DFT results

## ordered CdSe0.75Te0.25 (P4/mmm)
r²SCAN results
mean density of states in a window of roughly ±0.2 eV centred on EF: 0.139 states/eV per atom

## hcp copper
PBE+D3(BJ) results
mean density of states in a window of roughly ±0.2 eV centred on EF: 0.307 states/eV per atom
Fermi velocity averaged over the Fermi surface: 10.62 10⁵ m/s

## TiNbC2 (P4/mmm)
GGA-PBEsol results
mean density of states in a window of roughly ±0.2 eV centred on EF: 0.324 states/eV per atom
Fermi velocity averaged over the Fermi surface: 6.219 10⁵ m/s

## Cu3AsSe4 (I-42m), +0.75% biaxial strain in the (100) plane
GGA-PBE results
mean density of states in a window of roughly ±0.2 eV centred on EF: 0.398 states/eV per atom
E_strained − E_unstrained: 0.510 meV/atom
mean biaxial stress (tension positive): 0.505 GPa

## MnCoSi (F-43m)
GGA-PBEsol results
mean density of states in a window of roughly ±0.2 eV centred on EF: 0.777 states/eV per atom
Fermi velocity averaged over the Fermi surface: 3.222 10⁵ m/s
spin polarization around the Fermi energy: -40.74 %
largest single-site spin moment (m_max): 2.629 Bohr magnetons
experimental value: MnCoSi (Pnma): ordered moment = 2.2 μB (powder, for Mn, neutron diffraction)

## ZrMoSiGe (Pmmm), at 12 GPa
LDA results
mean density of states in a window of roughly ±0.2 eV centred on EF: 0.536 states/eV per atom
Fermi velocity averaged over the Fermi surface: 5.610 10⁵ m/s

## AlBP2 (P-3m1), at 6 GPa
GGA-PBE results
mean density of states in a window of roughly ±0.2 eV centred on EF: 0.282 states/eV per atom

## PdPt3 (P4/mmm)
GGA-PBEsol results
mean density of states in a window of roughly ±0.2 eV centred on EF: 1.777 states/eV per atom
Fermi velocity averaged over the Fermi surface: 3.284 10⁵ m/s
Drude plasma energy ħω_p averaged over directions: 7.843 eV
Drude ħω_p (ab-plane component): 7.952 eV
unscreened plasma frequency along c: 7.619 eV
orientationally averaged ρλ figure of merit: 4.024 10⁻¹⁶ Ω m²